[LDA] Al2Pt3Sr in P6/mmm: volume = 17.6 Å³/atom [experiment: volume 18.02 Å³/atom (293 K, diffraction)]
[MACE-MPA-0 (machine-learned potential)] MgCd2STe2 in P3m1: volume = 32.2 Å³/atom
[vdW-DF2] CuBaSb in P-6m2: volume = 32.3 Å³/atom
[N12-SX] ordered HgTe0.5Se0.5 in P-4m2: volume = 32.5 Å³/atom
[optB88-vdW] ordered BaGe0.5Si0.5N2 in I-4: volume = 15.6 Å³/atom
[PBEsol] VGa3O7 in R3m, (11-20) in-plane biaxial strain of -1%: volume = 11.8 Å³/atom
[PBEsol] InHg2AgS4 in I-42m, ε_[001] = +2%, uniaxial: volume = 24.7 Å³/atom
[PBEsol] Si3C2 in Cm, +1.6% biaxial strain in the (001) plane: volume = 12.0 Å³/atom
[MS-PBEl] AlV2 in I4/mmm: volume = 14.2 Å³/atom
[PBEsol+D3] BiAu3La3SbPH3 in R3: volume = 19.2 Å³/atom
[optB88-vdW] ordered Hf0.5Zr0.5Au in P4mm: volume = 19.8 Å³/atom
[PBEsol] TbSBr in P4/nmm: volume = 22.6 Å³/atom
[r²SCAN] ordered Sc0.6Ga0.2Al0.2N in R3m, ε_[0001] = -1.5%, uniaxial: volume = 12.9 Å³/atom
[optPBE-vdW] ordered Cd0.2Zn0.8S0.8Se0.2 in Imm2: volume = 22.2 Å³/atom
[revTPSS] AgSbS in C2/m, at 4.5 GPa: volume = 21.1 Å³/atom
[HSE06] NaBiTe2 in R-3m: volume = 32.8 Å³/atom
[MACE-MPA-0+D3(BJ) (machine-learned potential)] SeS2 in C2, ε_[010] = +1%, uniaxial (remark: doubtful: it relaxed to a cell whose proportions differ from the given one's by over 8%): volume = 27.4 Å³/atom
[r2SCAN+SOC] PtTa in Cmcm, (010) in-plane biaxial strain of -3%: volume = 16.0 Å³/atom
[HSE06] Au2BaSiSe2Te2 in C2: volume = 31.2 Å³/atom
[PET-OMAD-S (machine-learned potential)] ZrGe in Cmcm, (001) in-plane biaxial strain of -1.5%: volume = 18.0 Å³/atom
[r2SCAN+rVV10] NiCoPd2Ca2P4 in C222: volume = 15.3 Å³/atom
[vdW-DF-cx] AlGaSc in P4/nmm: volume = 18.0 Å³/atom
[optB88-vdW] Al2CuCo in Pmc21: volume = 12.7 Å³/atom
[r2SCAN+SOC] HfZrHgIn in I4/mmm, at 15 GPa: volume = 19.0 Å³/atom
[LDA] Zr2CP in R-3m: volume = 15.0 Å³/atom
[PBEsol] AlOsMoLi in F-43m, (001) in-plane biaxial strain of -2.4%: volume = 13.3 Å³/atom
[optB86b-vdW] PdK2H2 in I4/mmm: volume = 20.2 Å³/atom
[LDA] ordered AlSb0.75As0.25 in Pm-3m: volume = 21.5 Å³/atom
[HSE06] Al2Ag2La in I4/mmm, ε_[110] = +3%, uniaxial: volume = 21.9 Å³/atom
[HSE06] Cd2BaRb2O4 in C2/m: volume = 21.4 Å³/atom
[HSE06] beta-PbO2 in P42/mnm: volume = 13.9 Å³/atom [experiment: volume 13.87 Å³/atom (diffraction)]
[HSE12] Cu2BaSi2N in Fmmm: volume = 16.7 Å³/atom